formula; symmetry; system; theory; remark; volume [Å³/atom]; measured
Cu4AsN7; R3; -; GGA-PBEsol; -; 10.8; -
CuSbSn; R-3m; -; SOGGA11; -; 23.6; -
Ca5Al4Sn intermetallic; P4/mmm; -; HSE06; -; 26.2; -
Hg4Mg3STe6; R3m; -; MACE-MPA-0 (machine-learned potential); -; 34.5; -
Ge3Nb2SiTa4Zr2; I4mm; uniaxial [001] strain of -0.8%; r²SCAN; -; 17.7; -
CGd2N2O2; P-3m1; -; SevenNet-0 (machine-learned potential); -; 14.8; -
ScAg2O4; I41/a; -; GGA-PBEsol; -; 11.4; -
Ru2P2SeS; P21; -; HSE06; -; 15.3; -
Ta7Pd6 intermetallic; R-3m; -; MACE-MPA-0 (machine-learned potential); -; 16.7; -
Se6Si5; C2/m; -; r²SCAN; -; 20.9; -
ordered Hf0.5Ti0.5Pd2; P42/mmc; -; GGA-PBEsol; -; 15.7; -
InBi intermetallic; P2/m; P2/m-ordered, unlike-pair fraction 42%; SevenNet-l3i5 (machine-learned potential); doubtful: it relaxed to a cell whose proportions differ from the given one's by over 8%; 31.4; InBi (P4/nmm): volume 29.88 Å³/atom (diffraction)
Dy2Ge2La2O; I4/mmm; -; SevenNet-0 (machine-learned potential); -; 24.6; -
copper indium germanide Cu6InGe; P4/mmm; -; HISS; -; 13.4; -
Mg2NbN3; C2/c; -; PET-OMat-S (machine-learned potential); -; 12.6; -
Sr4Al5Zn intermetallic; Amm2; -; SevenNet-0 (machine-learned potential); doubtful: it relaxed to a cell whose proportions differ from the given one's by over 8%; 30.4; -
Se2TeZn; C2/m; -; r2SCAN+D3(BJ); -; 23.4; -
Pd5Ag intermetallic; C2/m; (001)-plane biaxial strain: -2%; GGA-PBEsol; -; 14.5; -
Cs2NaAsF6; Fm-3m; -; GGA-PBEsol; -; 17.3; -
cubic CaO3Zr; -; -; PET-OMat-S+D3(BJ) (machine-learned potential); -; 13.9; volume 12.99 Å³/atom (diffraction)
NOY8; C2; (010)-plane biaxial strain: +1.5%; GGA-PBEsol; -; 28.0; -
GeSeU; I4/mmm; -; MACE-MPA-0 (machine-learned potential); -; 21.6; volume 21.87 Å³/atom (diffraction)
GeSeTe; P3m1; -; rev-vdW-DF2; -; 24.6; -
aluminum titanium carbide Al4Ti3C6; R-3m; -; SevenNet-l3i5 (machine-learned potential); -; 10.9; -